DFT results

(0001) Lu5Ir3 surface (space group P6_3/mcm, #193)
functional: r²SCAN
specific surface energy: 1.1 J/m^2

CoAsS (space group Pmn2_1, #31)
functional: r²SCAN+rVV10
mean atomic volume: 15 Å³/atom
experiment: CoAsS (Pca21): volume 14.51 Å³/atom (diffraction)

(001) BaIr2As2 surface (space group I4/mmm, #139)
functional: r²SCAN
specific surface energy: 0.6 J/m^2

K6Gd4O9 (space group P2/m)
functional: r²SCAN
magnetization M: 0.0 μB/atom